Computed values

compound & symmetry & case & theory & remark & cell volume per atom [A^3/atom] & expt. \\
\hline
Sc$_{3}$CdGa$_{2}$ & #123 & - & r2SCAN+D3(BJ) & - & 19.2 & - \\
Ti$_{2}$MoC$_{2}$Si & #156 & - & GGA-PBEsol & - & 11.7 & - \\
Al$_{7}$As$_{2}$Sb$_{5}$ & #160 & +2% strain applied along the [11$\bar{2}$0] axis & r²SCAN & - & 27.8 & - \\
La$_{3}$YAg$_{4}$Te$_{8}$ & #1 & - & HSE & - & 32.4 & - \\
VIr & #11 & - & GGA-PBEsol & - & 13.5 & VIr (P4/mmm): volume 13.79 Å³/atom (diffraction) \\
NaInGa$_{2}$S$_{4}$ & #87 & - & PET-OMat-S (machine-learned potential) & - & 24.6 & - \\
Sc$_{2}$O & #164 & - & r²SCAN & - & 15.6 & - \\
FrMnBr$_{3}$ & #194 & - & r²SCAN & not the ground state & 34.3 & - \\